Computed values

With HSE06+D3(BJ), we obtain for Hf4Se5S3 (Pm, monoclinic) a mean atomic volume of 23.2 Å^3/atom.
With SevenNet-0 (machine-learned potential), we obtain for SnGe3Se4 (R-3m, rhombohedral) a mean atomic volume of 24.2 Å^3/atom.
With r2SCAN, we obtain for Sr2OTe (P4/nmm) (at 4 GPa) a mean atomic volume of 25.5 Å^3/atom.
With PET-OMAD-S (machine-learned potential), we obtain for Zr6FeGaSn (P-6, hexagonal) (-1% biaxial strain in the (0001) plane) a mean atomic volume of 19.8 Å^3/atom.
Calculations on LaGe (P63/mmc) (started as wurtzite) with PET-MAD-S 1.6 (machine-learned potential) yield a mean atomic volume of 37.3 Å^3/atom. In experiments on LaGe (Cmcm), the volume is 26.46 Å³/atom (diffraction).
Calculations on Cd5HgSSe5 (P3m1) with Stillinger-Weber (force field) yield a mean atomic volume of 27.2 Å^3/atom.
With PET-OMat-S (machine-learned potential), we obtain for Pu3Al (P4mm) a mean atomic volume of 21.2 Å^3/atom.
With OFR2, we obtain for Y2InGa2Sb5 (I4mm, tetragonal) a mean atomic volume of 26.8 Å^3/atom.
With PBEsol, we obtain for Sn4PbSi3 (Amm2) a mean atomic volume of 29.2 Å^3/atom.
With PET-OMAD-S (machine-learned potential), we obtain for ZrBi (P213, cubic) a mean atomic volume of 23.8 Å^3/atom. As measured, ZrBi (Cmcm) has a volume of 24.80 Å³/atom (293 K, diffraction).
With PET-OMat-S (machine-learned potential), we obtain for La4Zr3ScBi2Sb2 (C2) a mean atomic volume of 29.0 Å^3/atom.
Calculations on LiSr2AgO4 (P4/mmm, tetragonal) with SevenNet-l3i5 (machine-learned potential) yield a mean atomic volume of 14.4 Å^3/atom.
With PET-OMat-S (machine-learned potential), we obtain for PdPt4 (C2/m, monoclinic) (at 12 GPa) a mean atomic volume of 14.8 Å^3/atom.
With PBEsol, we obtain for tetragonal Mo5Si3 (I4/mcm, tetragonal) (at 4 GPa) a mean atomic volume of 13.8 Å^3/atom. As measured, Mo5Si3 (I4/mcm) at ambient pressure has a volume of 14.17 Å³/atom (diffraction).
With PBEsol, we obtain for K2SrZn2S4 (C2/m, monoclinic) a mean atomic volume of 24.8 Å^3/atom.
With HSE06+D3, we obtain for orthorhombic SiS2 (-3% biaxial strain in the (010) plane) a mean atomic volume of 25.1 Å^3/atom. Experimentally, unstrained SiS2 (Ibam) has a volume of 24.65 Å³/atom (diffraction).
With PBEsol, we obtain for CrNbCN (P4/mmm) (+2.4% biaxial strain in the (001) plane) a mean atomic volume of 10.3 Å^3/atom.
Calculations on Si2C3 (C2/m, monoclinic) with PBEsol+D3(BJ) yield a mean atomic volume of 9.8 Å^3/atom.
With revTPSS, we obtain for Cr3Si (Fm-3m, cubic) (remark: doubtful) a mean atomic volume of 11.5 Å^3/atom. As measured, Cr3Si (Pm-3n) has a volume of 11.81 Å³/atom (diffraction).
Calculations on TiFeO3 (R3c, rhombohedral) with PBEsol yield a mean atomic volume of 10.1 Å^3/atom. Measurements on TiFeO3 (R-3) find a volume of 10.53 Å³/atom (diffraction).
With rVV10, we obtain for C7H9NO2Se (P1, triclinic) (-1.2% uniaxial strain along [001]) a mean atomic volume of 9.7 Å^3/atom.
Calculations on Sc8Si (I4/mmm) with r2SCAN yield a mean atomic volume of 22.8 Å^3/atom.
Calculations on Sc2TiIn (P4/mmm, tetragonal) with HSE06 yield a mean atomic volume of 21.6 Å^3/atom.
With PET-MAD-S 1.6 (machine-learned potential), we obtain for BeCdHgS3 (Cm, monoclinic) a mean atomic volume of 21.2 Å^3/atom.
With HISS+SOC, we obtain for fluorite-type PtSn2 (Fm-3m) (+0.75% biaxial strain in the (111) plane) a mean atomic volume of 22.3 Å^3/atom. Measurements on unstrained PtSn2 (Fm-3m) find a volume of 22.25 Å³/atom (diffraction).
Calculations on AgAl2S4 (P-42m) with HSE06 yield a mean atomic volume of 22.2 Å^3/atom.
Calculations on Hf2VTe6 (C2/m, monoclinic) with r2SCAN+D3(BJ) yield a mean atomic volume of 29.9 Å^3/atom.
With MACE-MPA-0 (machine-learned potential), we obtain for Si4SO7 (R3, rhombohedral) a mean atomic volume of 9.5 Å^3/atom.
With MACE-MPA-0 (machine-learned potential), we obtain for Hf4Si2CN (P-3m1, trigonal) a mean atomic volume of 15.3 Å^3/atom.
With r2SCAN, we obtain for Ru2Hf2C3 (C2/m) (+0.75% uniaxial strain along [001]) a mean atomic volume of 12.5 Å^3/atom.
Calculations on L12 FePt3 (at 10 GPa) with MACE-MPA-0 (machine-learned potential) (remark: not the ground state) yield a mean atomic volume of 14.4 Å^3/atom. When FePt3 (Pm-3m) at ambient pressure is measured, the volume is 14.42 Å³/atom (diffraction).
Calculations on 33R-SiC with MEAM (force field) yield a mean atomic volume of 10.4 Å^3/atom. Measurements on SiC (P3m1) find a volume of 10.33 Å³/atom (diffraction).